First-principles data

* Ca₂Ru₂O₇ [I4₁/amd], Zn on the Ru site (Zn_{Ru}), site fraction 1/8: PBEsol DOS within ~0.4 eV of E_F 0.689 states/eV per atom
* Bi2Se3 [P21/m]: PET-OMat-S (machine-learned potential) atomic volume 32.8 Å³/atom; vs lab value: Bi2Se3 (R-3m): volume = 28.38 Å³/atom (diffraction)